First-principles data

DFT (r2SCAN) gives Hg substituting for Tl in Tl2TcF6 (P-3m1) (1 in 6) a lattice constant a of 6.035 Å, a lattice constant c of 4.821 Å, a mean distance from the doped site to its 12 nearest neighbours of 3.146 Å and a change in volume per atom of 4.351 %.

hybrid DFT (HSE06) gives Se substituting for Te in CsTe (Pbam) (1 in 16) a lattice constant a of 6.279 Å, a lattice constant b of 11.74 Å, a lattice constant c of 5.042 Å, a mean distance from the doped site to its nearest neighbour of 2.592 Å and a change in volume per atom of -0.474 %.

Experiment gives CaRhSn2 (Cmcm) a = 4.341, b = 10.817, c = 7.488 Å (X-ray diffraction, on the paper's own axes). DFT (r2SCAN) gives the Ca-Rh-Sn compound CaRhSn$_{2}$ (Cmcm, no. 63) a lattice constant a of 4.350 Å, a lattice constant b of 10.92 Å, a lattice constant c of 7.488 Å, a density of 7.105 g/cm³, a mean distance to the nearest neighbour of 2.799 Å and a shortest distance between two atoms of 2.726 Å.

DFT (r2SCAN) predicts that a Ga dopant on a Sn site in La-Sc-Sn compound La$_{9}$ScSn$_{2}$ (P4/mmm, no. 123) (site fraction 1/4) has a lattice constant a of 5.043 Å, a lattice constant c of 15.30 Å, a mean distance from the doped site to its 12 nearest neighbours of 3.535 Å and a change in volume per atom of -1.025 %.

DFT (r2SCAN) predicts that the Pt-Al compound Pt$_{5}$Al (P4/mmm, no. 123) has a lattice constant a of 2.795 Å and a lattice constant c of 11.47 Å.

DFT (r2SCAN) predicts that an As dopant on a Te site (site 2 of 2) in ordered GeSe$_{0.5}$Te$_{0.5}$ (Cm, no. 8) (As doping level: 12.5%) has a lattice constant a of 7.624 Å, a lattice constant b of 4.000 Å, a lattice constant c of 13.63 Å, a mean distance from the doped site to its 6 nearest neighbours of 2.839 Å and a change in volume per atom of -2.495 %.

DFT (r2SCAN) predicts that strontium cobalt carbide (SrCo$_{2}$C$_{2}$) (I4/mmm, no. 139) has a lattice constant a of 3.359 Å and a lattice constant c of 10.86 Å.

DFT (r2SCAN) gives Ba2Bi (I4/mmm) a lattice constant a of 5.314 Å, a lattice constant c of 19.26 Å, a density of 5.905 g/cm³, a mean distance to the nearest neighbour of 3.627 Å and a shortest distance between two atoms of 3.586 Å.

DFT (r2SCAN) predicts that a Sn dopant on an In site in ordered Sc$_{0.6}$In$_{0.2}$Ga$_{0.2}$N (R3m, no. 160) (site fraction 1/4) has a lattice constant a of 3.170 Å, a lattice constant c of 38.60 Å, a mean distance from the doped site to its 6 nearest neighbours of 2.224 Å and a change in volume per atom of -0.266 %.

DFT-PBEsol predicts that As1 Br6 Cd1 Tl1 (P312, no. 149) has a lattice constant a of 6.946 Å and a lattice constant c of 7.136 Å.

DFT (r2SCAN) gives Ag2Cd4Tl2S7Cl (Cm) (close pair) a lattice constant a of 25.15 Å, a lattice constant b of 8.379 Å, a lattice constant c of 8.474 Å and a shortest distance between the two Cl atoms of 3.309 Å.

Experiment gives CaCd2 (P63/mmc) a = 5.993, c = 9.654 Å (C14). DFT (r2SCAN) gives C14 Laves phase CaCd$_{2}$ a lattice constant a of 6.048 Å, a lattice constant c of 9.447 Å, a density of 5.880 g/cm³, a mean distance to the nearest neighbour of 3.099 Å and a shortest distance between two atoms of 2.950 Å.

DFT (r2SCAN) predicts that Al2Ga2P3Sb (Cm) has a lattice constant a of 6.894 Å, a lattice constant b of 3.980 Å, a lattice constant c of 13.22 Å, a density of 3.793 g/cm³, a mean distance to the nearest neighbour of 2.394 Å and a mean distance from Al to its 4 nearest neighbours of 2.402 Å.

DFT (r2SCAN) predicts that the Nb-W-Mo compound Nb$_{3}$W$_{3}$Mo (Cm, no. 8) has a lattice constant a of 4.546 Å, a lattice constant b of 3.210 Å and a lattice constant c of 16.11 Å.

DFT (r2SCAN) predicts that a Ge dopant on a Si site (next to 6 Cu and 3 Mg) in magnesium copper silicide (MgCuSi) (P31m, no. 157) (site fraction 1/9) has a lattice constant a of 6.282 Å, a lattice constant c of 4.001 Å, a mean distance from the doped site to its 9 nearest neighbours of 2.623 Å and a change in volume per atom of 0.700 %.

DFT (r2SCAN) gives Na substituting for Cr in Cr2GaC MAX phase (P63/mmc) (1 in 16) (remark: doubtful) a lattice constant a of 2.921 Å, a lattice constant c of 12.69 Å, a mean distance from the doped site to its 3 nearest neighbours of 2.271 Å and a change in volume per atom of 7.689 %.